1. (100)-oriented ordered GaP0.5Sb0.5 surface (Pmn2_1, No. 31), slab thickness = 4.1 Å: GGA-PBEsol calculated minimum direct energy gap 1.610 eV
2. monoclinic InGaO3 (C2/m): MACE-MPA-0 (machine-learned potential) V/N 12.9 Å³/atom; vs observed: InGaO3 (P63/mmc): volume = 11.42 Å³/atom (diffraction)
3. CuAl3 (P4/mmm): r2SCAN+SOC DOS within ~0.4 eV of EF 0.320 states/eV per atom
4. VReB4 (P-6m2, No. 187), neutral Re monovacancy, relative to the pure elements, supercell of 24 atoms: GGA-PBE (remark: doubtful: it includes the strain energy of another functional's geometry) formation enthalpy 6.34 eV